First-principles data

RhBi2 (space group P21/c, #14)
functional: DFT-PBEsol
mean atomic volume: 24.2 A^3/atom
lab value: volume 24.14 Å³/atom (diffraction)

Zr2Sn3S5Se5 (space group Cm, #8)
functional: r²SCAN+D3(BJ)
mean atomic volume: 24.8 A^3/atom

3R-WS2 (space group R3m, #160), two-dimensional (2D) nanosheet, layer count 1
functional: r²SCAN+rVV10
valence band maximum below the vacuum level: 5.94 eV
lab value: WS2 (R3m): ionisation energy 5.74 eV (film, 1 layer)

Ta2Co (space group I4/mcm, #140), Cr incorporated on the Co sublattice, substitution level 1/8
functional: r²SCAN+rVV10
electronic density of states near the Fermi level (within about 0.4 eV): 0.948 states/eV per atom

Zr5Ni4Al (space group P4/m, #83)
functional: DFT (LDA)
electronic density of states near the Fermi level (within about 0.4 eV): 0.815 states/eV per atom

Cs2MgSnTe4(100) slab (space group I-42m, #121), 4.5 Å thick layer
functional: N12-SX
theoretical band gap: 2.43 eV

LaPtGaN (space group P4/nmm), neutral Ga-on-Pt antisite, 32-atom cell
functional: DFT (r2SCAN)
electronic density of states near the Fermi level (within about 0.4 eV): 0.313 states/eV per atom

La3Ag2NiGa2Sn (space group Amm2, #38)
functional: BEEF-vdW
electronic density of states near the Fermi level (within about 0.4 eV): 0.737 states/eV per atom

Y2RhAl8 (space group P4/mmm), Zn substituting for Al (site 3 of 3), 6.25% Zn
functional: DFT (r2SCAN)
unit-cell edge length a: 4.261 angstrom
length of lattice vector c: 11.14 angstrom
average distance from the dopant site to its 11 nearest neighbors: 2.878 angstrom
change in cell volume per atom: -0.229 %

Rb2Na3Br5(010) slab (space group C2/m, #12), 6.7 Å thick layer
functional: hybrid DFT (HSE06)
electron affinity χ: 1.81 eV

RbKCdO2(110) slab (space group I4mm, #107), 8.5 Å thick layer
functional: hybrid DFT (HSE06)
theoretical band gap: 3.06 eV

Ga2AlBN4 (space group P-42m), neutral N vacancy, 32-atom cell
functional: hybrid DFT (HSE06)
maximum host-atom displacement: 0.254 angstrom

chalcopyrite MgSiAs2, Nb incorporated on the Mg sublattice, substitution level 1/16
functional: PBEsol+SOC
remark: doubtful: the moment doesn't fit the electron count, so bands are partly filled on this k-mesh
total spin moment per cell: 1.127 μ_B
largest local spin magnetic moment μ_spin: 0.697 μ_B
magnitude of the largest atomic orbital magnetic moment: 0.056 μ_B

Cd5HgS3Se3 (space group Cm)
functional: PET-OMAD-S (machine-learned potential)
GH: 15.01 GPa
polycrystalline Young's modulus (Hill): 41.25 GPa
maximum zone-centre vibrational frequency of the computational cell: 278.9 cm-1
ν_VRH: 0.374
vL (polycrystal): 3.608 km s⁻¹
transverse acoustic velocity vT in polycrystalline form: 1.620 km s⁻¹

Mo2Pd3, thin (001)-oriented layer, around 10 Å thick, {100} surface in the parent cubic setting
functional: DFT-PBEsol
theoretical band gap: 0.00 eV

V3W(110) slab (space group Fm-3m, #225), 6.4 Å thick layer
functional: hybrid DFT (HSE06)
remark: doubtful: it includes the strain energy of another functional's geometry
E_surf: 3.01 J/m^2

Ru5Si3 (space group P63/mcm, #193), neutral missing Ru atom (14-fold site), 32-site supercell
functional: DFT (r2SCAN)
average nearest-neighbor outward relaxation at the defect site: -0.059 angstrom
maximum host-atom displacement: 0.111 angstrom

6R-TaSe2, Cl incorporated on the Se sublattice (site 2 of 4), substitution level 1/16
functional: HSE06+D3(BJ)
substitution energy: -0.71 eV

BaSr4Zn(101) slab (space group P4/mmm, #123), 11.6 Å thick layer
functional: PET-OMAD-S (machine-learned potential)
E_surf: 0.36 J/m^2

CuZnOS(11-20) slab (space group P3m1, #156), 5.0 Å thick layer
functional: DFT-PBEsol
electronic density of states near the Fermi level (within about 0.2 eV): 0.799 states/eV per atom

InAlSe2 (space group R3m, #160), neutral missing Se atom (site 2 of 2), 28-atom cell, μi = μi(pure element)
functional: hybrid DFT (HSE06)
remark: doubtful: it includes the strain energy of another functional's geometry
formation energy: 2.36 eV

Hf5Nb3CN7 (space group Pm), neutral Nb vacancy (site 2 of 3), 32-atom cell
functional: r²SCAN+SOC
electronic density of states near the Fermi level (within about 0.4 eV): 0.272 states/eV per atom

WMoC2 (space group Imm2, #44)
functional: r²SCAN+rVV10
formation enthalpy: -0.23 eV/atom

NiCuTe, thin (001)-oriented layer, film thickness ~12 Å, plane indexed on the ordered lattice, Ag replacing the outermost Cu atoms
functional: DFT-PBEsol
electronic density of states near the Fermi level (within about 0.2 eV): 0.696 states/eV per atom

Be2HgZnS4 (space group Cm), (010) surface, 5.5 Å film
functional: hybrid DFT (HSE06)
average nearest-neighbor distance: 2.129 angstrom
film thickness measured between the outermost atomic centers: 4.333 angstrom
minimum atomic pair distance r_min: 2.022 angstrom

LaAg2Zn2 (space group I4/mmm, #139)
functional: MACE-MPA-0 (machine-learned potential)
formation enthalpy: -0.26 eV/atom

Sc4HfAl2(10-11) slab (space group R-3m, #166), 8.2 Å thick layer
functional: SevenNet-l3i5 (machine-learned potential)
E_surf: 1.24 J/m^2

SrNiCuSi(11-20) slab (space group P-6m2, #187), 8.1 Å thick layer
functional: GAM
electron work function: 3.26 eV

Ti2V2AlN3 (space group P63/mmc, #194)
functional: PET-OMAD-S (machine-learned potential)
incompressibility: 208 GPa

CuAsO4 (space group I-4)
functional: DD-RSH-CAM
remark: doubtful
theoretical largest Eg near the Fermi energy: 3.575 eV

Ni3In (space group P63/mmc, #194), Ti incorporated on the In sublattice, substitution level 1/6
functional: BEEF-vdW
remark: doubtful: it includes the strain energy of another functional's geometry
substitution energy: -1.33 eV

Al6As5Sb (space group P3m1, #156), neutral missing As atom (site 2 of 5), 48-atom cell, μi = μi(pure element)
functional: DFT-PBEsol
formation energy: 3.56 eV